Calculated properties

compound, space group, experimental value, functional, remark, net moment [μB per atom]
Ba2Fe3O6Te, I4/mmm, -, r²SCAN, -, 0.00
La4O4Se3, Amm2, -, r2SCANh, -, 0.00
perovskite strontium ferrate(IV), -, "saturation moment per atom = 0.7 μB (in a saturating field, 4 K, pulsed-field magnetization along [111])", PBE+U, -, 0.80
CaPb2SrZn2, P3m1, -, r²SCAN, -, 0.00
CeCuNTe, P4/nmm, -, r²SCAN, -, 0.00
PrSSe, P21/c, -, PBEsol, 4f moments left out, 0.00
chromium nitride (CrN), I4/mmm, -, r²SCAN, -, 0.39
MnGeP2, I-42d, -, HSE06, -, 0.00
Cl8MnNa6, Fm-3m, -, PBE, -, 0.00
BiLaO3, Pnma, -, r²SCAN, -, 0.00
Au2ScSi2Zr, P-6m2, -, r²SCAN, -, 0.00
Ni2Si2Zr, I4/mmm, -, PBE, -, 0.00
potassium pyrovanadate (K4V2O7), C2/m, -, r2SCAN+U, -, 0.00
Mg2N8VZr4, I4/mmm, -, r²SCAN, -, 0.00
BaCr2F12, R-3, -, r2SCAN+U, the magnetic order is undecided, 0.13
CoGeAs, P21/c, -, r²SCAN, the magnetic order is undecided, 0.00
Nb3O6Sr, P-62m, -, r²SCAN, -, 0.00
Ag2F7K, C2/c, -, r²SCAN, -, 0.00
post-perovskite calcium iridate, -, "saturation moment per atom = 0.008 μB (polycrystal, 5 K, SQUID magnetometry)", PBE, -, 0.00
B3CaPt6, P-6m2, -, r²SCAN, -, 0.00
CoMnO6Pt2, Cmmm, -, r²SCAN, -, 0.40
Ruddlesden–Popper KLaO4Ti, -, -, PBE, -, 0.00
O6Sr2TeZn, C2/m, -, HSE06, -, 0.00
FeO3Rh, R3c, -, PBE+U, -, 0.00